DFT results

Task: estimate the r²SCAN+D3(BJ) result for GaSnSe3 (P-31m) (+1.5% biaxial strain in the (0001) plane, other dimensions held).
Answer: nearest-neighbor distance averaged over all atoms 2.588 Å, smallest first-neighbour distance of selenium 2.568 Å and longest Se bond length in the first coordination shell 2.669 Å

Task: estimate the GGA-PBEsol result for Pr2Fe3CuB4 (C222).
Answer: theoretical band-gap energy 0.00 eV

Q: What does r²SCAN+D3(BJ)-ATM give for sodium lithium oxide (Na2LiO3) (Cm, no. 8)?
A: The theoretical band-gap energy is 2.25 eV.

Q: What does r²SCAN+D3(BJ)-ATM give for rubidium copper selenide (RbCuSe) (I4/mmm, no. 139)?
A: The average volume per atom is 35.4 A^3/atom.

Q: What does r2SCAN meta-GGA give for Br5ClIn2Tl2 (P1, no. 1)?
A: The incompressibility is 15 GPa.

Q: What does GGA-PBEsol give for rhodium palladium oxide (RhPdO2) (R-3m, no. 166) ([11-20] axis strained uniaxially by -2%)?
A: The lowest q = 0 optical phonon frequency ν_opt (minus sign if imaginary) is 143.8 cm^-1.

Task: estimate the RS-DDH result for GaLiSTe (Cc, no. 9).
Answer: theoretical smallest direct gap 3.276 eV

Q: What does r2SCAN meta-GGA give for scandium lanthanum bismuth oxide (Sc4La3BiO12) (P1, no. 1) (ε_biax = -2% in the (001) plane)?
A: The total energy per atom referenced to zero strain is 8.386 meV per atom and the mean in-plane stress σ∥ (positive = tensile) is -5.127 GPa.

Q: What does r²SCAN+D3(BJ) give for HRhS2 (Pmn21) (-2% biaxial strain in the (010) plane)?
A: The theoretical band-gap energy is 0.58 eV.

Task: estimate the HSE06 hybrid DFT result for NiAl7 intermetallic (C2/m, no. 12).
Answer: theoretical band-gap energy 0.00 eV

Q: What does r²SCAN+SOC give for magnesium iridium copper germanide (Mg4IrCuGe2) (P-6m2, no. 187)?
A: The electronic density of states near the Fermi level (within about 0.2 eV) is 0.218 states/eV per atom.

Task: estimate the DFT-LDA result for GeS2 (I-42d, no. 122) (remark: doubtful: it relaxed to a cell whose proportions differ from the given one's by over 8%; without LO-TO splitting).
Answer: highest-frequency Γ mode without LO–TO splitting 400 cm^-1

Q: What does r2SCAN meta-GGA give for CaMn2Bi2 (P21/m) (remark: not the ground state)?
A: The electronic density of states near the Fermi level (within about 0.2 eV) is 0.340 states/eV per atom, the spin polarisation in the vicinity of the Fermi level is 45.66 % and the largest local spin magnetic moment μ_spin is 4.341 μ_B.
When CaMn2Bi2 (trigonal CaAl2Si2-type, P-3m1) is measured, the ordered moment is 3.85 μB (for Mn, neutron diffraction).

Task: estimate the PET-OMAD-S (machine-learned potential) result for D022 Ni3V (ε_biax = -0.75% in the (001) plane).
Answer: total energy per atom referenced to zero strain 1.256 meV per atom and mean in-plane stress σ∥ (positive = tensile) -2.507 GPa

Q: What does r2SCAN meta-GGA give for PdCuSn2 (Fm-3m)?
A: The formation energy per atom is 0.02 eV/atom.

Q: What does DD-RSH-CAM give for Cu4K4S3Se (Imm2, no. 44) ((010)-plane biaxial strain: +2.4%, cell clamped out of plane)?
A: The theoretical smallest direct gap is 2.015 eV.

Task: estimate the GAM result for lead telluride (PbTe) (P63/mmc, no. 194) ([11-20] axis strained uniaxially by -1.6%).
Answer: theoretical band-gap energy 0.28 eV
In experiments on unstrained PbTe (phase not stated), the band gap is 0.31 eV (300 K, at L point).

Q: What does HSE06 hybrid DFT give for strontium tungsten oxide (Sr2WO5) (C2/c, no. 15)?
A: The formation energy per atom is -2.70 eV/atom.

Q: What does PBEsol0 give for lanthanum indium oxide (LaInO3) (P63/mmc, no. 194) (at 16 GPa)?
A: The theoretical smallest direct gap is 5.053 eV.

Task: estimate the SevenNet-0 (machine-learned potential) result for tungsten titanium niobium carbide (WTiNb2C4) (Pmm2, no. 25) (remark: without LO-TO splitting).
Answer: highest-frequency Γ mode without LO–TO splitting 638 cm^-1

Q: What does GGA-PBEsol give for GeLiN (P63mc, no. 186)?
A: The formation energy per atom is -0.41 eV/atom.

Q: What does r²SCAN+rVV10 give for As2O7Zn2 (C2/c, no. 15)?
A: The average volume per atom is 12.1 A^3/atom.

Q: What does GGA-PBEsol give for ordered Cd0.625Hg0.375S (P3m1, no. 156)?
A: The formation energy per atom is -0.48 eV/atom.

Task: estimate the GGA-PBEsol result for CaSc2O4 (Fd-3m).
Answer: electron band mass 0.84 mₑ

Q: What does HSE06 hybrid DFT give for strontium calcium gold antimonide (SrCaAuSb) (F-43m, no. 216)?
A: The electron band mass is 0.31 mₑ.

Q: What does DFT-LDA give for strontium copper silicide (Sr2CuSi) (R3m, no. 160) (remark: doubtful)?
A: The average electron speed at the Fermi level is 2.643 10⁵ m/s.

Q: What does r2SCAN meta-GGA give for Pb2O3 (P21/c) (at 8 GPa)?
A: The lowest q = 0 optical phonon frequency ν_opt (minus sign if imaginary) is 46.77 cm^-1, the direction-averaged optical dielectric constant is 6.746 and the long-wavelength index of refraction (isotropic average) is 2.597.

Task: estimate the Stillinger-Weber (force field) result for Cd6Se3Te2S (P31m).
Answer: polycrystalline shear wave velocity 2.194 km s⁻¹ and Debye characteristic temperature from elastic data 236.2 K

Q: What does GGA-PBEsol give for ZrCoPtZn intermetallic (F-43m, no. 216) (keeping the ZrCoNiZn lattice) (remark: without LO-TO splitting)?
A: The highest-frequency Γ mode without LO–TO splitting is 254 cm^-1.

Q: What does r2SCAN meta-GGA give for AgCuGa2 (I4/mmm)?
A: The average volume per atom is 15.3 A^3/atom.

Task: estimate the HSE06 hybrid DFT result for yttrium bismuth oxide (Y6BiO12) (R-3, no. 148) (ε_biax = -3% in the (11-20) plane).
Answer: theoretical band-gap energy 0.00 eV

Task: estimate the DFT-LDA result for ScTi5 intermetallic (P-62m, no. 189) (remark: doubtful: it includes the strain energy of another functional's geometry).
Answer: formation energy per atom 0.05 eV/atom